interstitial H in a stack of orthorhombic Hf0.5Zr0.5O2 between TiN(111) electrodes, 1.8 Å from the electrode's outer plane at interface 2, 6.3×10¹³ per cm² by PBEsol (remark: one site in one model; not checked against measurements) → formation energy at the electrode's Fermi level (against H2 molecules) -0.74 eV
single Ca atom on suspended 1H-MoS$_{2}$ monolayer with a 21.8° 5-7 tilt grain boundary having S-S bonds by HSE06+rVV10 on r2SCAN+rVV10 geometries (remark: the same calculation in r2SCAN+rVV10 missed its lab check) → binding energy (at its deepest site, against the free atom, positive if bound) 4.20 eV, energy relative to the free atom (at the transition state for passing through) -1.50 eV, energy relative to an adatom on the pristine sheet (at its deepest site) -2.65 eV, energy relative to an adatom on the pristine sheet (at the transition state for passing through) 0.05 eV
diamond cubic Si (Fd-3m), Au on Si's site next to interstitial F, charge 0, spin 1, about Cs symmetry, nucleus: Si with 4 Si at 2.36 Å, 3.72 Å from the atom with the most spin, mean of 2 alike by PBEsol on HSE06 geometries (remark: the ground state is unsure) → net spin on the atom (in its Voronoi cell) 0.021 electrons
adlayer of NH on Si-terminated IrSi(011) (axes b < a < c), 1.57 nm² cell by rev-vdW-DF2 (remark: not checked against measurements; the surface itself rearranges) → mean formation energy per adsorbate (10.2 per nm², against NH3(g) and H2(g)) 0.27 eV
gaseous MoHCp(CO)3, 10 Pa in 100 Pa of N2 by unimolecular rate theory on r2SCAN-D4//PBE0-D3(BJ) (remark: the same calculation in ωB97M-V missed its lab check on main-group rates; a ground state's spin is unsure) → log10 of an upper bound on the total one-step unimolecular decomposition rate in s⁻¹ (100 °C) -15.1, log10 of an upper bound on the total one-step unimolecular decomposition rate in s⁻¹ (200 °C) -8.1, log10 of an upper bound on the total one-step unimolecular decomposition rate in s⁻¹ (300 °C) -3.6, log10 of an upper bound on the total one-step unimolecular decomposition rate in s⁻¹ (400 °C) -0.4, temperature at which an upper bound on the total one-step unimolecular decomposition rate reaches 0.01 s⁻¹ 345 °C
dissociation of adsorbed CH$_{3}$O into CH$_{3}$* and O* on Si-terminated Mo$_{3}$Si(110) by RPBE//rev-vdW-DF2 (remark: not checked against measurements) → reaction energy (each species adsorbed separately) -0.57 eV
As on the Si site at the Si-terminated CoSi$_{2}$(111)/Si-terminated 3C-SiC(111) coincidence interface, substituting on the most open Si site, one solute atom per 1.10 nm², matched at 9:13 surface cells, rotated by 13.9°, SiC strained by 1.5% and 1.5% by r2SCAN (remark: not checked against measurements; an idealized interface, with no sites tried inside the SiC) → segregation energy from a substitutional site in bulk CoSi2 (negative if bound) -0.72 eV
a-SiO$_{2}$ (4.1 Si-CH$_{3}$/nm²), C atom (in a molecule with no bond to the surface; bonded to H, C and 2 Co) of intact adsorbed dicobalt hexacarbonyl tert-butylacetylene, coverage 0.69 per nm² by r2SCAN+rVV10 (remark: one small patch, and a learned potential made the glass) → bond length C-H 1.08 Å, bond length C-C 1.34 Å, shortest bond length C-Co 1.94 Å, longest bond length C-Co 1.95 Å, height above the adsorbate-free surface's top heavy atom 1.2 Å
an isolated pair of neutral Hf and Pt atoms, lowest electronic state found, classical scattering by the repulsive part of the potential, Pt striking Hf at rest, by laboratory energy by scalar-relativistic r2SCAN (remark: not checked against measurements) → nuclear stopping cross section (at 209 eV) 538 eV Å², nuclear stopping cross section (at 628 eV) 1110 eV Å², nuclear stopping cross section (at 2093 eV) 2250 eV Å², nuclear stopping cross section (at 6279 eV) 4010 eV Å²
MgO (magnesium oxide) (Fm$\bar{3}$m, cubic), in tension along [110], other stresses relaxed by r2SCAN → transverse strain (along [001], at 15% tensile strain) -4.3 %
gaseous MoMe6, name: hexamethylmolybdenum by ωB97M-V//ωB97X-D3(BJ) (remark: not checked against measurements) → vertical ionization energy 8.73 eV, adiabatic ionization energy (the cation is in loosely held pieces) 5.35 eV, vertical electron affinity 1.18 eV, adiabatic electron affinity 2.00 eV, anion vertical detachment energy 2.21 eV
Fe on Se's site in free-standing monolayer 2H-WSe2 by dielectric-dependent range-separated hybrid r2SCAN (remark: such values missed their lab check) → transition level above valence band (+1/0) 0.96 eV, transition level below conduction band (+1/0) 1.62 eV, transition level relative to the vacuum level (+1/0) -4.81 eV, transition level above valence band (0/-1) 1.96 eV, transition level below conduction band (0/-1) 0.62 eV, transition level relative to the vacuum level (0/-1) -3.81 eV
VSi2 (P6222), (10-13) surface, outer planes as cut: Si2/Si/V2/Si at depths of 0.0/0.3/0.6/1.0 Å by optB88-vdW//rev-vdW-DF2 (remark: not checked against measurements) → work function 4.99 eV [observed: VSi2 (P6422): work function = 4.63 eV (photoemission in ultrahigh vacuum)]
bare Ru(0001), reaction B2H6 → H* + B2H5* (dissociative adsorption), 1.01 nm² cell by r2SCAN+rVV10 (remark: other bonds change too) → zero-point correction to the reaction energy (from the separated reactants to the product) -0.24 eV
reaction Rh(acac)(CO)2* → Rh(CH3C(O)CHC(CH2)O)(CO)2* + H* on Rh(111), acac: acetylacetonate by r2SCAN+rVV10//rev-vdW-DF2 (remark: the same calculation in rev-vdW-DF2 missed its lab check; the slab's lower magnetic state isn't used) → activation barrier from the adsorbed reactant 0.33 eV, energy of the transition state relative to the gas-phase reactant -3.62 eV
oxygen vacancy (V_O) close to the interface between amorphous HfO$_{2}$ and amorphous In$_{3}$GaZn$_{2}$O$_{8}$, 2.8 Å into the amorphous In3GaZn2O8 from interface 2, total charge +2, reaction: H in the O vacancy + H on a nearby anion → the vacancy + H2 by HSE06 (remark: one path at one site in one model; the reactants have a lower arrangement; not checked against measurements) → forward barrier 0.65 eV, reaction energy (final less initial state) 0.57 eV